HSE06 run on CaYGaO4 [Pnma] finished: calculated direct gap Eg^dir = 5.65 eV, ρ = 5.18 g/cc, decomposition energy ΔEd (compound minus competing phases) = 117 meV atom⁻¹
HSE06 run on Ge4Lu7O20Tl [P1] finished: calculated direct gap Eg^dir = 3.91 eV, calculated E_gap with SO coupling = 3.86 eV
r²SCAN+rVV10 run on RbCuZrTeSe2 [Cmcm] finished: calculated direct gap Eg^dir = 0.06 eV
HSE06 run on Ag2CdS2Se2Si [C2] finished: calculated direct gap Eg^dir = 1.84 eV, calculated E_gap with SO coupling = 1.68 eV, ρ = 4.98 g/cc, decomposition energy ΔEd (compound minus competing phases) = 33 meV atom⁻¹
HSE06 run on AlSb [P4_2/mnm] finished: calculated direct gap Eg^dir = 1.56 eV, calculated E_gap with SO coupling = 1.12 eV [experimental value: AlSb (phase not stated): band gap = 1.6 eV (indirect, approximate absorption edge, optical absorption); AlSb (zincblende, F-43m): smallest direct gap = 2.22 eV (298 K, electroreflectance)]
HSE06 run on ordered Rb0.5KNa0.5Mg3SnO6 [C2/m] finished: calculated direct gap Eg^dir = 4.66 eV
PBEsol run on In2MgTe4 [I-4] finished: calculated direct gap Eg^dir = 1.14 eV
HSE06 run on BeScAlO4 [Pnma] finished: calculated direct gap Eg^dir = 6.39 eV
HSE06 run on ordered Cd0.25Zn0.75S [Pmn2_1] finished: calculated direct gap Eg^dir = 3.06 eV [experimental value: Cd0.25Zn0.75S (alloy, P63mc): band gap = 3.2 eV (film, optical absorption)]
HSE06 run on NbBO4 [I41/amd] finished: calculated direct gap Eg^dir = 4.33 eV, calculated E_gap with SO coupling = 4.30 eV, ρ = 5.29 g/cc, decomposition energy ΔEd (compound minus competing phases) = -27 meV atom⁻¹ [experimental value: density = 5.27 g/cm³ (zircon type, X-ray density)]
HSE06 run on Li2O4Sr [C2/m] finished: calculated direct gap Eg^dir = 5.05 eV, calculated E_gap with SO coupling = 5.05 eV, ρ = 3.49 g/cc, decomposition energy ΔEd (compound minus competing phases) = 63 meV atom⁻¹
HSE06 run on Gd3BiO6 [C2/m] finished: calculated direct gap Eg^dir = 3.09 eV
HSE06 run on Ag15InSn7TcSe8S16 [P1] finished: calculated direct gap Eg^dir = 0.94 eV
HSE06 run on ClCrO4Sc [C2/m] finished: calculated direct gap Eg^dir = 2.60 eV
HSE06 run on TeO3 [Cmcm] finished: calculated direct gap Eg^dir = 2.66 eV, calculated E_gap with SO coupling = 2.67 eV [experimental value: TeO3 (R-3c): optical gap = 3.1 eV (at an unstated temperature, by diffuse reflectance)]
HSE06 run on LiPaO3 [R-3m] finished: calculated direct gap Eg^dir = 5.04 eV
HSE06 run on Cl8Ga3K [P2/c] finished: calculated direct gap Eg^dir = 5.02 eV, calculated E_gap with SO coupling = 4.95 eV
HSE06 run on Ga2MgN2 [P6_3/mmc] finished: calculated direct gap Eg^dir = 2.78 eV
HSE06 run on AlFe2V [R3m] finished: calculated direct gap Eg^dir = 1.21 eV
r²SCAN+U+rVV10 run on Cu9O10 [P-1] finished: calculated direct gap Eg^dir = 1.37 eV
HSE06 run on ThMo6Te8 [R-3] finished: calculated direct gap Eg^dir = 0.85 eV, calculated E_gap with SO coupling = 0.66 eV
HSE06 run on NbO5V [Pnma] finished: calculated direct gap Eg^dir = 3.98 eV
HSE06 run on Ba3Nb2VO9 [P63mc] finished: calculated direct gap Eg^dir = 1.39 eV, calculated E_gap with SO coupling = 1.23 eV
HSE06 run on BeCdSe2 [I-42d] finished: calculated direct gap Eg^dir = 2.78 eV, calculated E_gap with SO coupling = 2.66 eV, ρ = 5.24 g/cc, decomposition energy ΔEd (compound minus competing phases) = 35 meV atom⁻¹
HSE06 run on CaAl2O4 [P21/m] finished: calculated direct gap Eg^dir = 5.33 eV, ρ = 3.71 g/cc [experimental value: CaAl2O4 (P21/c): density = 2.98 g/cm³]
HSE06 run on Sb2Se2Te [Pnma] finished: calculated direct gap Eg^dir = 1.10 eV, calculated E_gap with SO coupling = 0.88 eV
HSE06 run on WSb2O8 [Cmcm] finished: calculated direct gap Eg^dir = 2.62 eV, calculated E_gap with SO coupling = 2.38 eV
HSE06 run on Mg2NiO4 [Cmmm] finished: calculated direct gap Eg^dir = 3.33 eV, ρ = 4.08 g/cc, decomposition energy ΔEd (compound minus competing phases) = 59 meV atom⁻¹
HSE06 run on CaMg2Te3 [P6_3/mmc] finished: calculated direct gap Eg^dir = 2.84 eV
HSE06 run on MoN4Zn3 [P6_3mc] finished: calculated direct gap Eg^dir = 3.71 eV, calculated E_gap with SO coupling = 3.65 eV, ρ = 5.93 g/cc, decomposition energy ΔEd (compound minus competing phases) = -65 meV atom⁻¹
r2SCAN run on Au3LuO6 [C2/m] finished: calculated direct gap Eg^dir = 1.44 eV
HSE06 run on tetragonal FOY finished: calculated direct gap Eg^dir = 6.89 eV [experimental value: FOY (R-3m): band gap = 7.2 eV (powder)]